DFT results

At the GGA-PBE level, CuV2O6 [C2/m] shows a maximum local spin moment of 0.592 μB. Experiment gives CuV2O6 (triclinic, P-1) an ordered moment of 0.72 μB (for Cu, 0 K, powder neutron diffraction with NMR extrapolation).

At the PBE+U level, lanthanum chromite [Pnma] (moments aligned ferromagnetically) shows a maximum local spin moment of 2.768 μB. As measured, LaCrO3 (Pnma) has an ordered moment of 2.8 μB (for Cr, give or take 0.2).

At the GGA-PBE level, K3CrF7 [P4/mbm] shows a maximum local spin moment of 1.843 μB.

At the r2SCAN+rVV10 level, β-H2NiO2 (under an applied pressure of 2 GPa) shows a maximum local spin moment of 1.683 μB. Experiment gives H2NiO2 (beta, brucite type, P-3m1) at ambient pressure an ordered moment of 2 μB (powder, for Ni, neutron diffraction).

At the PBE+U level, La3YV4O16 [C222] shows a maximum local spin moment of 0.000 μB.

At the PBE+U level, SnV3O7 [P21/m] shows a maximum local spin moment of 1.090 μB.

According to PW91, LaFeLu2O6 [Amm2] has a maximum local spin moment of 3.916 μB.

According to LDA+U, SiVN2F2 [Pm] has a maximum local spin moment of 1.021 μB.

According to GGA-PBEsol, Mo4GaSe8 [F-43m] ((111) biaxial strain, ε∥ = +1%, ε⊥ = 0) (remark: doubtful: the cells may differ in a second way, such as a distortion that only some of them made, so their differences needn't come from the stated change) has a maximum local spin moment of 0.174 μB, a strain energy Es of -0.650 meV atom⁻¹ and a mean in-plane stress σ∥ (positive = tensile) of 1.348 GPa.

At the HSE level, Ag2MnV3O8 [R3m] (remark: not the ground state) shows a maximum local spin moment of 4.492 μB.

At the PBEsol+U level, Cd2Mn3O8 [C2/m] (biaxially strained by +1.5% in the (010) plane) shows a maximum local spin moment of 2.958 μB.

At the HSE level, barium iron tantalate [P4/mmm] (under an applied pressure of 12 GPa) shows a maximum local spin moment of 4.216 μB.

According to r²SCAN, Rb4CuNiF8 [I4/mcm] has a maximum local spin moment of 1.780 μB.

At the r2SCAN+rVV10 level, Mn3WO6 [R3] shows a maximum local spin moment of 4.374 μB. As measured, it has an ordered moment of 4.4 μB (Ni3TeO6-type, for Mn, 5 K, neutron powder diffraction).

At the GGA-PBEsol level, Lu2MnGeTe5 [P3m1] shows a maximum local spin moment of 4.505 μB.

At the GGA-PBE level, Sr2CuTeO6 [I4/m] shows a maximum local spin moment of 0.586 μB. Measurements on it find an ordered moment of 0.69 μB (for Cu, at 1.5 K, by neutron diffraction).